First-principles data

According to HSE06 hybrid DFT, SrAu2F8 (I422) has a computed direct band gap of 4.41 eV.
At the HSE06 hybrid DFT level, antiperovskite Ca₃SnO (No. 221) shows a computed direct band gap of 0.35 eV.
At the HSE06 hybrid DFT level, wurtzite-derived Mg2SbN3 (Cmc21) shows a computed direct band gap of 2.77 eV, a theoretical density of 4.38 g cm⁻³ and an energy relative to the most stable decomposition products of 43 meV/atom.
At the r2SCAN meta-GGA level, AgAl₃As₂Se₂ (No. 115) shows a computed direct band gap of 1.66 eV.
According to HSE06 hybrid DFT, CaHfO₃ (calcium hafnate) (No. 161) has a computed direct band gap of 6.43 eV, a theoretical density of 6.79 g cm⁻³ and an energy relative to the most stable decomposition products of 12 meV/atom.
According to HSE06 hybrid DFT, SrYScTe₄ (strontium yttrium scandium telluride) (No. 62) has a computed direct band gap of 1.27 eV, a computed band gap with SOC of 1.06 eV, a theoretical density of 5.32 g cm⁻³ and an energy relative to the most stable decomposition products of 3 meV/atom.
According to HSE06 hybrid DFT, La2SiO5 (P21/c) has a computed direct band gap of 6.27 eV, a theoretical density of 5.45 g cm⁻³ and an energy relative to the most stable decomposition products of -35 meV/atom.
At the r2SCANh level, CuInSnSe₄ (copper indium tin selenide) (No. 82) shows a computed direct band gap of 1.32 eV, a computed band gap with SOC of 1.24 eV, a theoretical density of 5.39 g cm⁻³ and an energy relative to the most stable decomposition products of 5 meV/atom. When CuInSnSe4 (tetragonal) is measured, the band gap is 0.71 eV and the density is 5.7 g/cm³ (experimental).
According to HSE06 hybrid DFT, BiCdS₂Cl (No. 62) has a computed direct band gap of 2.82 eV.
At the HSE06 hybrid DFT level, Ag₂CdSiTeS₃ (No. 8) shows a computed direct band gap of 1.72 eV and a computed band gap with SOC of 1.50 eV.
According to HSE06 hybrid DFT, wurtzite gallium antimonide has a computed direct band gap of 0.74 eV. In experiments on GaSb (P63mc), the band gap is 0.84 eV (nanostructure, monochromated valence EELS onset).
According to HSE06 hybrid DFT, SrAg₂GeSe₄ (No. 23) has a computed direct band gap of 0.98 eV, a computed band gap with SOC of 0.77 eV, a theoretical density of 5.51 g cm⁻³ and an energy relative to the most stable decomposition products of -7 meV/atom.